formula & space group & case & functional & remark & result & measured \\
\hline
tetragonal SnS2 (tin sulfide) & I4/mmm & - & LDA & without LO-TO splitting & highest phonon wavenumber at q = 0 (without LO–TO splitting) 248 cm-1 & SnS2 (P-3m1): highest zone-centre phonon = 339 cm⁻¹ (single crystal, room-temperature far-infrared reflectivity) \\
AgInSn & P63mc & - & r²SCAN & - & average volume per atom 24.4 A^3/atom & - \\
cubic ScHfRuCo intermetallic & F-43m & - & r²SCAN & - & dimensionless electron–phonon coupling λ_el-ph 0.065; electronic mean free path ℓ at room temperature 43.45 nm & - \\
trigonal ScGaAl2N4 (scandium gallium aluminum nitride) & P3m1 & - & HSE & - & calculated VBM–CBM gap 4.12 eV & - \\
tetragonal Pt2AgCu intermetallic & P4mm & - & r²SCAN & - & phonon contribution to the basal-plane electrical resistivity at room temperature 6.338 μΩ cm; phonon contribution to the c-axis resistivity at room temperature 10.20 μΩ cm; dimensionless electron–phonon coupling λ_el-ph 0.244; electronic mean free path ℓ at room temperature 14.07 nm & - \\
AcCuTeO6 & P312 & +3.6% shear strain between [11-20] and [0001] & PBEsol+SOC & - & magnetic moment per atom 0.22 μB/atom & - \\
monoclinic Ti3W5 intermetallic & C2 & - & HSE & doubtful: it includes the strain energy of another functional's geometry & heat of formation 0.00 eV/atom & - \\
LiFeSn2O6 & R3 & - & evGW0@r²SCAN & not the ground state & calculated VBM–CBM gap 3.83 eV & - \\
monoclinic Rb2YScS4 (rubidium yttrium scandium sulfide) & P2/m & - & HSE & - & calculated smallest valence-to-conduction band gap at the same k-point 2.997 eV & - \\
tetragonal Rh3Ga2Al intermetallic & P4/mmm & - & PET-OMat-S (machine-learned potential) & - & C44 79.72 GPa; Poisson's ratio (Hill) 0.336; polycrystalline P-wave velocity 5.312 km/s; transverse sound velocity v_t of the polycrystalline aggregate 2.643 km/s; elastic-constant Debye temperature T_D 367.7 K & - \\
monoclinic Ga2Al4N3P3 & Cm & - & PET-MAD-S 1.6 (machine-learned potential) & - & elastic-constant Debye temperature T_D 601.0 K & - \\
monoclinic SnSi3Ge6 & Cm & under an applied pressure of 2 GPa & r²SCAN & - & lowest q = 0 optical phonon frequency ν_opt (minus sign if imaginary) 68.87 cm-1 & - \\
LiKO & R3m & - & RPA@r²SCAN & doubtful: it includes the strain energy of another functional's geometry & heat of formation -1.46 eV/atom & - \\
tetragonal Zr6WPt intermetallic & I4/mmm & under uniaxial strain of -2.4% in the [110] direction, other dimensions fixed & HSE & - & density of states N(E) averaged over approximately E_F ± 0.2 eV 0.771 states/eV per atom; E_strain 8.386 meV/atom; σ_uniaxial (tensile > 0) -5.739 GPa & - \\
orthorhombic SnGeSi4 & Imm2 & - & PET-OMat-S (machine-learned potential) & - & elastic-constant Debye temperature T_D 406.9 K & - \\
trigonal Cd4S2SeTe & P3m1 & - & r²SCAN & - & average volume per atom 28.5 A^3/atom & - \\
cubic Ti3AuN (titanium gold nitride) & Pm-3m & +3% (001) biaxial strain & MS1 & - & density of states N(E) averaged over approximately E_F ± 0.2 eV 0.545 states/eV per atom; spin polarization near E_F 38.76 %; largest atomic spin magnetic moment 0.415 Bohr magnetons; E_strain 17.60 meV/atom; half-trace of the in-plane stress tensor (compression negative) 8.226 GPa & - \\
monoclinic Ta2Nb4Mo5W intermetallic & Cm & - & HSEsol & - & calculated VBM–CBM gap 0.00 eV & - \\
monoclinic CsO3Cl & P21/m & - & HLE16 & - & calculated smallest valence-to-conduction band gap at the same k-point 6.460 eV & - \\
rhombohedral Ge2Si2C & R3m & +1.2% (0001) biaxial strain & GFN1-xTB (tight binding) & - & density of states N(E) averaged over approximately E_F ± 0.2 eV 0.065 states/eV per atom; E_strain 2.792 meV/atom; half-trace of the in-plane stress tensor (compression negative) 2.163 GPa & - \\
triclinic LiAgPbSnS2Se2 & P1 & - & r²SCAN & - & average distance between Ag and its 4 nearest neighbours 2.659 Å & - \\
rhombohedral B2NP & R3m & +3% (10-10) biaxial strain & GGA-PBEsol & - & E_strain 25.86 meV/atom; half-trace of the in-plane stress tensor (compression negative) 15.19 GPa & - \\
orthorhombic BaMo2O4 (barium molybdenum oxide) & Imma & - & BEEF-vdW & - & heat of formation -1.82 eV/atom & - \\
trigonal Ti3MoC2As2 & P3m1 & - & GGA-PBEsol & doubtful: the average over energy may be far from the value at the Fermi level itself, and can even change the other way & density of states N(E) averaged over approximately E_F ± 0.2 eV 0.235 states/eV per atom & - \\